At the PBEsol level, a two-dimensional structure of ordered GeS₀.₅Se₀.₅ shows an ionization potential of 4.27 eV.
When WMoS4 (alloy, P63/mmc) is measured, the band gap is 1.4 eV (photoluminescence at ambient conditions). At the HSE06@PBE level, WMoS4 (P-3m1) shows a computed band gap of 1.40 eV.
According to PBEsol, monoclinic ordered Si₀.₅Sn₀.₅ (Cm) (ε_biax = +1% in the (001) plane) has a lattice constant a of 16.89 Å, a lattice constant b of 4.606 Å, a lattice constant c of 8.595 Å, a density of 5.732 g/cm³, a mean distance to the nearest neighbour of 2.663 Å and a shortest distance from Si to its first shell of neighbours of 2.456 Å.
According to PET-OMAD-S (machine-learned potential), InB4P5 (Cm) has a formation energy of -0.19 eV per atom.
According to AM05, SiGe (Pmma) (-2% biaxial strain in the (010) plane) has a lowest optical phonon at the zone centre (negative if imaginary) of 89.90 cm⁻¹.
At the LDA level, rhombohedral TiSSe (R3m) shows a mean Fermi velocity of 2.066 10⁵ m/s.
According to PBE, monoclinic PbSi₃C₂Ge₂ (Pm) (+1% [001] uniaxial strain) has a volume of 17.6 Å³ per atom.
At the GW (G0W0@PBEsol) level, Si2GeO6 (C2) shows a computed smallest direct gap of 8.036 eV.
According to SevenNet-0 (machine-learned potential), MgZn5O6 (Cm) (-2.4% biaxial strain in the (001) plane) has a volume of 12.1 Å³ per atom.
According to PBEsol, monoclinic InCuH₂O₂ (C2) has a formation energy of -0.70 eV per atom.
According to PET-MAD-S 1.6 (machine-learned potential), monoclinic In₇P₆As (Cm) has an elastic Debye temperature of 274.2 K.
At the PBE level, orthorhombic ZrTi₂Zn₂Sn₂ (Fmmm) (ε_biax = -1% in the (010) plane) (remark: doubtful: the average over energy may be far from the value at the Fermi level itself, and can even change the other way) shows a density of states within about 0.2 eV of the Fermi level of 0.724 states/eV per atom.
According to LDA, trigonal ordered MoSe₀.₂₅Te₁.₇₅ (P3m1) (-1% [11̄00] uniaxial strain) has a volume of 24.0 Å³ per atom.
According to PBEsol, rhombohedral ordered Ga₁.₅Al₀.₅O₃ (R3) has a mean electron effective mass of 0.27 electron masses.
At the PBE level, Ta5NbN6 (Imm2) (-0.8% biaxial strain in the (001) plane) shows a longest distance from Nb to its first shell of neighbours of 2.067 Å and a strain normal to the (001) plane of 0.564 %.
At the PBEsol level, monoclinic HfTa₂Nb₂C₅ (Cm) (ε_biax = +1.6% in the (001) plane) shows a lattice constant a of 9.932 Å, a lattice constant b of 4.536 Å, a lattice constant c of 7.122 Å, a density of 11.39 g/cm³, a mean distance to the nearest neighbour of 2.226 Å and a shortest distance from Nb to its first shell of neighbours of 2.219 Å.
According to PBE, orthorhombic MnFe₂Co₈Ni (Cmm2) (ε_biax = -2.4% in the (001) plane) has a longest distance from Mn to its first shell of neighbours of 2.578 Å and a strain normal to the (001) plane of 2.835 %.
According to PBEsol, PdZnAl6 (Pmmm) (-2% uniaxial strain along [100]) has a lattice constant a of 2.803 Å, a lattice constant b of 5.640 Å, a lattice constant c of 7.760 Å, a density of 4.516 g/cm³, a mean distance to the nearest neighbour of 2.710 Å and a shortest distance from Pd to its first shell of neighbours of 2.676 Å.
According to PBE, trigonal Nb₂WCN₂ (P3m1) has a volume of 10.8 Å³ per atom.
In experiments on BiSbO4 (C2/c) at ambient pressure, the volume is 12.86 Å³/atom (293 K, diffraction). According to PET-OMAD-S (machine-learned potential), tetragonal bismuth antimonate (BiSbO₄) (P4̄m2) (at a pressure of 15 GPa) has a volume of 11.6 Å³ per atom.
According to r2SCAN+D3(BJ), K2AgF4 (Cmmm) (remark: doubtful: it relaxed to a cell whose proportions differ from the given one's by over 8%) has a formation energy of -2.17 eV per atom.
According to SevenNet-0 (machine-learned potential), tetragonal Ge₂ZrNbO₆ (P4/mmm) (remark: without LO-TO splitting) has a highest zone-center phonon frequency of 762 cm⁻¹.
According to PBE, tetragonal Cr₂HfCN₂ (I4/mmm) (remark: not the ground state) has a volume of 10.3 Å³ per atom.
At the revPBE level, trigonal NbSnTe₄ (P3m1) shows a density of states within about 0.2 eV of the Fermi level of 0.817 states/eV per atom.
At the r²SCAN level, monoclinic GaAsP₂Se₆ (P2₁) (ε_biax = +1% in the (100) plane) shows a computed band gap of 0.61 eV.
According to PBEsol, tetragonal Sr₃ScNbO₇ (I4mm) has a mean electron effective mass of 0.43 electron masses.
According to LDA, monoclinic cadmium metaphosphate (CdP₂O₆) (C2/c) (in the unit cell of ZnP₂O₆) has a computed smallest direct gap of 4.707 eV.
According to SevenNet-l3i5 (machine-learned potential), hexagonal NaSn₂AsBr₂ (P6̄m2) has a formation energy of -0.72 eV per atom.
According to PBE+D3(BJ), rhombohedral AlB₅N₆ (R32) (ε_biax = +2% in the (0001) plane) has a strain normal to the (0001) plane of -0.055 %.
Measurements on unstrained SnO2 (P42/mnm) find a volume of 11.92 Å³/atom (diffraction). At the rigid-ion Morse (force field) level, rutile SnO2 (P42/mnm) (+1.5% uniaxial strain along [001]) shows a volume of 12.0 Å³ per atom.
At the PBE level, tetragonal La₂Co₂Pt₄P₃ (I4₁/amd) shows a formation energy of -0.92 eV per atom.
At the PBE level, tetragonal RuCoPtAl₃ (P4mm) shows a volume of 13.3 Å³ per atom.